With HISS, we obtain for Ca1 Cd1 H1 P1 (P63mc) a calculated smallest direct gap of 2.724 eV and a hole mass (harmonic mean over directions) of 0.696 m_e.

With DFT-HSE06, we obtain for a (100) film of Ba2CdB2O6 (about 8 Å thick) a calculated smallest direct gap of 4.121 eV.

With HISS, we obtain for a 2D form of S4 Sn1 Zr1 (P21/m) (1 layer) a calculated smallest direct gap of 2.730 eV.

As measured, MgMoO4 (C2/m) has an optical gap of 4.97 eV (the energy at which the edge's Urbach tails converge, from 100 to 500 K, by optical absorption, on a single crystal). With DFT-r2SCAN, we obtain for wolframite-type MgMoO4 (P2/c) a calculated smallest direct gap of 2.958 eV.